ZrS₃ (#11) (biaxially strained by -2% in the (001) plane) was studied in r²SCAN+D3(BJ), where its computed smallest valence-to-conduction band gap at the same k-point equals 1.306 eV. As measured, unstrained ZrS3 (ZrSe3 type, P21/m) has a smallest direct gap of 2.57 eV (single crystal, E perpendicular to b, optical absorption).
Within HSE06@PBE, Tl₂ClBr (#38) is found to have a computed energy gap of 2.60 eV.
Ge₃HfO₈ (#12) was studied in PBE, where its electron effective mass m* equals 0.27 m₀.
cassiterite (SnO₂) was studied in SCAN, where its computed energy gap equals 1.12 eV. Experimentally, it has a band gap of 3.6 eV (n-type).
Cd₂MgGeO₄ (#38) was studied in PBE, where its density equals 5.574 g/cm3, its mean nearest-neighbour distance equals 2.037 angstrom, its a-axis lattice constant equals 3.711 angstrom, its b lattice parameter equals 6.642 angstrom and its mean bond length between the Ge site and its 4 nearest neighbours equals 1.962 angstrom.
Mg2Cd2SeTe3 (Fmm2) (+0.8% biaxial strain in the (001) plane) was studied in PBEsol, where its E_strain equals 0.423 meV atom⁻¹ and its average in-plane normal stress (+ tensile, − compressive) equals 0.296 GPa.
Within optB88-vdW, Zr₂S₃Te (#156) (remark: doubtful: it includes the strain energy of another functional's geometry) is found to have an E_form of -1.45 eV atom⁻¹.
ScSrGeH (#156) (at the lattice parameters of SrAlGeH) was studied in PBEsol (remark: doubtful), where its hole effective mass (harmonic mean over directions) equals 1.587 m₀.
Within r²SCAN+rVV10, WMo3Se8 (Pmm2) (+1.5% biaxial strain in the (010) plane) is found to have an atomic volume of 21.2 Å³ per atom.
sudburyite (PdSb) (starting from the P63/mmc structure) was studied in PBE, where its atomic volume equals 21.1 Å³ per atom. Measurements on PdSb (P63/mmc) find a volume of 20.10 Å³/atom (diffraction).
BVO₄ (#65) (pressurized to 15 GPa) was studied in PBE, where its computed energy gap equals 0.00 eV.
Within PBEsol, MoWCd₂O₈ (#3) (uniaxial strain ε = -1.2% along [001]) is found to have an a-axis lattice constant of 5.049 angstrom, a b lattice parameter of 5.910 angstrom, a c lattice constant of 4.983 angstrom, a density of 7.067 g/cm3, a mean nearest-neighbour distance of 1.894 angstrom and a shortest center-to-vertex distance in the Mo coordination polyhedron of 1.772 angstrom.